Simulation summary

1. TiVO3 (titanium vanadium oxide) (R-3): r2SCAN+U volume 10.5 A^3/atom
2. Nb2Se3 (niobium selenide) (P2_1/m): DFT-r2SCAN computed bandgap 0.00 eV [experiment: band gap = 0 eV (a metal, no gap)]
3. NiCoCl4 (nickel cobalt chloride) (Imma): r2SCAN+U+rVV10 computed smallest direct band-gap energy Eg,dir 3.24 eV
4. Rh3Tl2Pb (P-6m2): DFT-r2SCAN volume 20.8 A^3/atom
5. BaLaCuS3 (barium lanthanum copper sulfide) (Cmcm): DFT-PBE volume 25.4 A^3/atom
6. KNiBr3 (potassium nickel bromide) (P6_3/mmc), compare: mixture: PBEsol against the same mixture formation energy with respect to competing phases (PBEsol) 19 meV per atom
7. NaMn2AsS (I4mm): DFT-r2SCAN ΔEf -0.82 eV per atom
8. KAlSi3O8 (C2): r2SCAN0 magnetic moment 0.00 μ_B/atom